According to DFT-r2SCAN, orthorhombic LaScNiCu (space group Amm2, #38) (remark: doubtful) has a mean Fermi velocity of 3.181 10⁵ m/s.
According to HSE06+D3, SbF3 (space group Ama2) (at 1 GPa) has a lattice constant a of 7.054 Å, a lattice constant b of 7.295 Å, a lattice constant c of 4.890 Å, a density of 4.719 g/cm³, a mean distance to the nearest neighbour of 1.976 Å and a shortest distance from F to its first shell of neighbours of 1.976 Å. In the lab, SbF3 (Ama2) shows a = 7.26, b = 7.46, c = 4.95 Å (diffraction, on the paper's own axes). In the lab, SbF3 (Ama2) at ambient pressure shows a density of 4.38 g/cm³.
At the EAM (force field) level, Fe7Pt (space group Im-3m) shows a bulk modulus of 206 GPa.
At the DFT-PBEsol level, trigonal BaWF6 (space group P312, #149) shows a bulk modulus of 23 GPa.
At the DFT-r2SCAN level, hexagonal WP (space group P63/mmc, #194) (relaxed from the NiAs structure type) shows a formation energy of -0.3 eV per atom.
According to vdW-DF2, Pd2PtSn (space group P4/mmm) (-4.5% biaxial strain in the (001) plane, other dimensions held) has a mean Fermi velocity of 2.200 10⁵ m/s, an energy relative to the unstrained cell of 66.93 meV/atom and a mean in-plane stress, positive in tension of -14.59 GPa.
At the DFT-HSE06 level, rhombohedral Sr3Ta2O8 (space group R-3m, #166) (with the lattice vectors of Ba3Ta2O8) shows a theoretical band gap of 5.3 eV.
According to DFT-r2SCAN, trigonal GaAl3N2Sb2 (space group P3m1, #156) (remark: doubtful) has a lattice constant c of 17.12 Å.
According to DFT-PBEsol, monoclinic BaSrScNbO6 (space group Cm, #8) has a theoretical smallest direct gap of 2.974 eV.
At the DFT-PBEsol level, PtCoO2 (space group R-3m) (+2.4% biaxial strain in the (0001) plane, other dimensions held) (remark: doubtful: the average over energy may be far from the value at the Fermi level itself, and can even change the other way) shows a density of states within about 0.2 eV of the Fermi level of 0.165 states/eV per atom.
According to DD-r2SCANH, trigonal In3GaAl2N6 (space group P3m1, #156) (+1.2% (0001) biaxial strain) has a theoretical band gap of 2.0 eV.
According to BLYP, tetragonal FePt4 (space group I4/m, #87) has a theoretical band gap of 0.0 eV.
At the DFT (LDA) level, rhombohedral AuCuF6 (space group R-3, #148) (remark: doubtful: it relaxed to a cell whose proportions differ from the given one's by over 8%) shows a shear modulus (Hill average) of 21.25 GPa, a Young's modulus (Hill average) of 55.44 GPa, an elastic constant C11 of 64.15 GPa, an elastic constant C12 of 22.60 GPa, an elastic constant C13 of 47.28 GPa and an elastic constant C33 of 101.9 GPa.
At the DFT-PBEsol level, tetragonal K2BeGeTe4 (space group I-4, #82) (+1% (001) biaxial strain) shows a lowest optical phonon at the zone centre (negative if imaginary) of 35.76 cm⁻¹, a mean electronic relative permittivity of 8.029 and a long-wavelength refractive index (mean over directions) of 2.833.
According to DFT-PBEsol, monoclinic RbLiMgO2 (space group C2/m, #12) has a static dielectric constant of 10.
According to rSCAN, monoclinic InAlGa2PSb3 (space group Cm, #8) (remark: doubtful: it includes the strain energy of another functional's geometry) has an energy of mixing from InGa3PSb3 and InAl3PSb3 in the R3m structure of 1.883 meV/atom.